crystal	symmetry	case	theory	remark	result	measured
Ni₅Pd₄CoFe	Cm	(001) plane strained biaxially by -3%	BEEF-vdW	-	D(E) averaged from about 0.4 eV below to about 0.4 eV above E_F 1.068 states/eV per atom; spin polarization ratio near the Fermi energy -59.74 %; largest single-site spin moment (m_max) 2.868 μB	-
C₃₈H₄₀Cl₆N₆O₂S₂	P1̄	under 0.5 GPa	rVV10	-	length of lattice vector b 9.645 Å; cell length c 13.83 Å; density ρ 1.538 g/cm3; mean nearest-neighbor separation 1.205 Å; shortest bond length from Cl to its first coordination sphere 1.781 Å; distance from Cl to its farthest first-shell neighbor 1.790 Å	C38H40Cl6N6O2S2 (P-1): a = 8.365, b = 10.028, c = 14.09 Å (single crystal, 173 K, single-crystal X-ray diffraction, on the paper's own axes)
AuCu₄Tb	F4̄3m	-	PBEsol	-	mean atomic volume 14.4 Å^3/atom	-
CuNi₆Pt	P4/mmm	-	r2SCAN	-	density ρ 11.21 g/cm3; mean nearest-neighbor separation 2.489 Å; cell parameter a 3.582 Å; cell length c 7.051 Å; mean Pt-site bond distance (CN = 12) 2.545 Å	-
Al₉NiRu₂Ti₄	P4mm	-	rMS-RPBEl	-	calculated band-gap energy 0.00 eV	-
Ga₃ZnNi₄La₂	P4̄m2	uniaxially strained by +1.2% along [110]	PBEsol	doubtful	strain energy E_s 0.006 meV atom⁻¹	-
Mo₂Si₃	P4̄c2	-	r2SCAN	-	D(E) averaged from about 0.4 eV below to about 0.4 eV above E_F 0.545 states/eV per atom	-
ordered Hf₀.₂₅Zr₀.₇₅O₂	P1	+1.5% (001) biaxial strain, out-of-plane dimension fixed	PBEsol	-	calculated direct gap E_g,dir 4.004 eV	-
Al₄CO₄ (aluminum tetraoxycarbide)	Cmc2₁	(001) plane strained biaxially by +2%	PET-OMat-S (machine-learned potential)	-	mean atomic volume 13.0 Å^3/atom	unstrained Al4CO4 (Cmc21): volume 12.46 Å³/atom (diffraction)
zircon-type ytterbium arsenate	-	uniaxially strained by +1.5% along [001]	PBEsol	4f levels left out	strain energy E_s 2.296 meV atom⁻¹; uniaxial stress (+ tensile, − compressive) 4.006 GPa	-
Sn2Si4C5Ge	Pmm2	-	r2SCAN-L	doubtful: it includes the strain energy of another functional's geometry	enthalpy of formation 0.34 eV per atom	-
InZnAsTe	R3m	-	r2SCAN	-	mean atomic volume 28.6 Å^3/atom	-
Al₆Cu₂CoIr	P3̄m1	P3̄m1 site ordering, fraction of unlike pairs = 33%	r2SCAN	-	enthalpy of formation -0.52 eV per atom	-
IrFeMg	Imma	UUDD spin arrangement	PBEsol	-	mean nearest-neighbor separation 2.570 Å	-
MgSn₂Pb₂S₅	R3m	under 8 GPa	r2SCAN	-	mean atomic volume 21.6 Å^3/atom	-
PbAgSBr	P4/nmm	-	optB88-vdW	-	D(E) averaged from about 0.2 eV below to about 0.2 eV above E_F 0.162 states/eV per atom	-
Ni₅PdFe₂	Pbam	(001) plane strained biaxially by -0.5%	PBEsol	-	cell parameter a 5.018 Å; length of lattice vector b 10.02 Å; cell length c 3.555 Å; density ρ 9.506 g/cm3; mean nearest-neighbor separation 2.442 Å; shortest bond length from Fe to its first coordination sphere 2.418 Å	-
Ga₃FeSc₃Ge₂	P6̄2m	+2% (101̄0) biaxial strain, out-of-plane dimension fixed	r2SCAN	-	calculated band-gap energy 0.00 eV	-
La₈P₄Se₂S	C2/m	uniaxially strained by -2.4% along [010]	HSE06	-	mean atomic volume 28.4 Å^3/atom	-
C₂H₆Cl₅SeTa	Cmc2₁	(001) plane strained biaxially by -2%	r2SCANh	-	calculated band-gap energy 3.20 eV	-
Hg₄Au	I4/mmm	cell parameters taken from AuAg₄	HSE06	-	D(E) averaged from about 0.2 eV below to about 0.2 eV above E_F 0.284 states/eV per atom	-
Sn₃U	P4/mmm	(110) plane strained biaxially by +4.5%	PBEsol+SOC	-	D(E) averaged from about 0.4 eV below to about 0.4 eV above E_F 1.449 states/eV per atom; largest single-site spin moment (m_max) 1.598 μB; magnitude of the largest atomic orbital magnetic moment 2.275 μB	-
Hf₄Y₃LaO₁₄	R3̄m	(0001) plane strained biaxially by -1.5%	HSE06+BSE	-	n(589 nm) with excitonic effects 2.100	-
C₄H₃BrN₂	P2₁/c	-	r2SCAN+D3(BJ)	-	effective mass of electrons 4.02 m0	-
AgCuGeS₃	Cm	(001) plane strained biaxially by -1.5%	HSEsol	-	calculated band-gap energy 0.67 eV	-
CoCr₄Zr	P4/mmm	-	r2SCAN	doubtful	total magnetic moment per atom 0.20 μB/atom	-
TaLu₂YO₇	Cmcm	-	HSE06	-	cell parameter a 7.353 Å; length of lattice vector b 10.38 Å; cell length c 7.409 Å; density ρ 8.600 g/cm3; mean nearest-neighbor separation 2.075 Å; shortest bond length from Y to its first coordination sphere 2.299 Å	-
Lu₂Ba₂O₅	P4/mmm	-	MACE-MPA-0 (machine-learned potential)	-	enthalpy of formation -3.26 eV per atom	-
V3Si5C8	P3m1	-	r2SCAN	-	mean atomic volume 10.9 Å^3/atom	-
Ni2CoCuIn2	P3m1	-1.5% biaxial strain in the (0001) plane	PBEsol	-	total magnetic moment per atom 0.12 μB/atom	-
CaZnIn	C2/m	-	LDA	doubtful: it includes the strain energy of another functional's geometry	enthalpy of formation -0.43 eV per atom	-
Mn₂SiSe₄	I4̄2m	-	PBEsol+SOC	doubtful	reciprocal of the direction-averaged inverse hole effective mass 1.905 m0	-